First-principles data

Crystal & Symmetry & Case & Functional & Result & measured \\
\hline
R-Nb2O5 & C2/m & interstitial Co & the study of a defect (r²SCAN, against HSE06's band edges) & ΔEf of the defect at midgap under optimal growth conditions for its formation -1.54 eV; E_f(Co_i) at EF = E_VBM + Eg/2 with μ_Co at its elemental value -1.54 eV & - \\
Ca3(BO3)P & P63/mmc & nitrogen-on-oxygen substitution & r²SCAN, against HSE06's band edges & dopant acceptor ionization energy EA − EV 1.10 eV; depth ΔE of the deepest defect level from the closer of Ec and Ev 1.10 eV & - \\
YCdGaGe & P-3m1 & (01-13) face & r²SCAN & surface energy per unit area 0.82 J/m^2 & - \\
Ta3MoNi2N & Fd-3m & - & r²SCAN & D_calc 13.69 g cm⁻³; decomposition energy ΔEd (compound minus competing phases) 3 meV/atom; cohesion energy 6.84 eV/atom; N(EF) 0.24 per eV per atom & - \\
Li15MnO8 & Pm & - & r²SCAN & calculated band gap 2.03 eV & - \\
Zn2Ni3O8 & C2/m & - & HSE & net spin moment 0.00 Bohr magnetons per atom & - \\
Be2Si2SbAs3 & P1 & - & r²SCAN & D_calc 4.31 g cm⁻³; decomposition energy ΔEd (compound minus competing phases) 30 meV/atom; cohesion energy 3.70 eV/atom & - \\
NiPt2 & P-3m1 & (0001) face & r²SCAN+rVV10 & WF 5.11 eV & - \\
TiMnSi2 & Pbam & (110) face & r²SCAN & surface energy per unit area 1.85 J/m^2 & - \\
LaGdO3 & Pnma & - & an estimate of Ce³⁺'s light (r²SCAN+U ΔSCF and a learned potential's force constants, scaled to measurement) & estimated photon energy of 5d → 4f emission from trivalent cerium 3.22 eV & - \\
Ti5Ru10Sn2Si3 & C2/m & - & r²SCAN+rVV10 & net spin moment 0.00 Bohr magnetons per atom & - \\
NaMn5Al4Si5O20(AsO4) & I-4c2 & - & r²SCAN+U & formation energy per atom -2.78 eV/atom & - \\
B2As3S2 & P3 & - & r²SCAN+rVV10 & formation energy per atom -0.27 eV/atom & - \\
ThMgAsN & P4/nmm & - & r²SCAN & calculated band gap 1.46 eV & - \\
uvarovite (Ca3Cr2Si3O12) & - & - & r²SCAN+U & bulk modulus B 161 GPa & bulk modulus 165.2 GPa (uvarovite) \\
CsTi9AlSn2Sb4 & P-6m2 & - & r²SCAN+rVV10 & shear modulus G 17 GPa; Young's modulus of elasticity 44 GPa & - \\
NaSrCu2ScZrSe6 & P21 & - & r²SCAN & calculated band gap 0.70 eV & - \\
LiCu4Mg9BeGa5Te20 & I-4 & - & r²SCAN+rVV10 & net spin moment 0.00 Bohr magnetons per atom & - \\
Cs2CaZrO4 & P2/c & - & r²SCAN+rVV10 & D_calc 5.49 g cm⁻³; decomposition energy ΔEd (compound minus competing phases) 89 meV/atom; cohesion energy 5.41 eV/atom & - \\
Li2ZrTeO6 & R3 & - & r²SCAN & D_calc 5.10 g cm⁻³; decomposition energy ΔEd (compound minus competing phases) -2 meV/atom; cohesion energy 5.12 eV/atom & - \\
NiCu2Be2Ga & I4/mmm & - & r²SCAN & bulk modulus B 146 GPa & - \\
Ti3O5 & Cmcm & - & r²SCAN & area-averaged γ of the equilibrium crystal shape (ECS) 0.90 J/m^2; fractional area of the dominant set of symmetry-equivalent faces on the Wulff polyhedron 45 %; flatness of the Wulff polyhedron 1.03; particle elongation (Gibbs–Wulff construction) 1.09; sphericity (Wulff construction) 0.87; formation energy ΔEf for a 5 nm crystallite -3.138 eV/atom & - \\
Tb2Te2S & R-3m & - & HSE06+D3 & V/N 28.6 A^3/atom & - \\
K4Nb4B7AsO24 & P1 & - & r²SCAN & D_calc 3.22 g cm⁻³; decomposition energy ΔEd (compound minus competing phases) 11 meV/atom; cohesion energy 6.20 eV/atom & - \\